HSE06 hybrid DFT predicts that a (111) film of Mn8N (about 8 Å thick) (remark: doubtful) has an electron work function of 4.43 eV.
DFT-LDA predicts that the (1 0 0) surface of TiIr2 (space group #65) (3.8 Å film) has a theoretical band gap of 0.00 eV.
HSE06+SOC predicts that As incorporated on the Mo sublattice in 3R-MoS2 (1 in 16) (remark: doubtful) has a theoretical width of the largest electronic gap close to E_F of 0.452 eV and a theoretical gap between the highest occupied and lowest unoccupied levels of 0.452 eV.
r2SCAN meta-GGA gives the (0 1 0) surface of CdHg2S3 (space group #9) (6.2 Å film) a CBM depth below vacuum of 4.41 eV.
DFT (PBEsol) predicts that the (010) surface of MnBiS2Cl (space group Pnma) (3.8 Å film) (remark: not the ground state) has a VBM depth below vacuum of 5.35 eV.
DFT (PBEsol) gives CaAuP (space group #194) an atomic volume of 20.3 Å³/atom. In experiments on it, the volume is 20.47 Å³/atom (diffraction).
r2SCAN+rVV10 gives Ti6PtNiSi8 (space group #6) an average DOS within approximately ±0.4 eV of the Fermi level of 0.557 states/eV per atom.
HSE06 hybrid DFT gives a neutral Cu interstitial in Rb2CuBr3 (space group Pnma) (48-atom cell, from the pure elements) (remark: doubtful: it includes the strain energy of another functional's geometry) a defect formation enthalpy ΔH_f of 2.92 eV.
r2SCAN meta-GGA predicts that a neutral vacant Ta site in TaNb5C3 (space group #146) (36-atom cell, from the pure elements) has a defect formation enthalpy ΔH_f of 5.30 eV.
DFT-LDA predicts that the (0 0 1) surface of Ti3Zn2N (space group #213) (6.8 Å film) has an average DOS within approximately ±0.2 eV of the Fermi level of 1.033 states/eV per atom.
SevenNet-l3i5 (machine-learned potential) predicts that GaO (space group #71) (remark: doubtful: it relaxed to a cell whose proportions differ from the given one's by over 8%) has a ΔH_f of -1.40 eV atom⁻¹.
r2SCAN+rVV10 gives the (10-10) surface of Ti2Pt3Cu3 (space group #155) (6.1 Å film) (remark: doubtful: it includes the strain energy of another functional's geometry) a surface energy per unit area of 2.27 J m⁻².
DFT-LDA predicts that Br incorporated on the Se sublattice (site 2 of 2) in ordered MoS0.75Se0.5Te0.75 (space group #6) (1 in 4) has a theoretical width of the largest electronic gap close to E_F of 0.450 eV and a theoretical gap between the highest occupied and lowest unoccupied levels of 0.000 eV.
DFT (PBEsol) predicts that Ba2AuN (space group #160) has a lowest optical-branch frequency at the BZ center (negative for an imaginary mode) of 54.12 cm⁻¹.
DFT (PBEsol) gives P incorporated on the S sublattice (site 1 of 3) in HfSnS3Se (space group #44) (1 in 12) a theoretical gap between the highest occupied and lowest unoccupied levels of 0.000 eV.
BLYP predicts that NbAlC (space group P4/nmm) has an average DOS within approximately ±0.2 eV of the Fermi level of 0.475 states/eV per atom.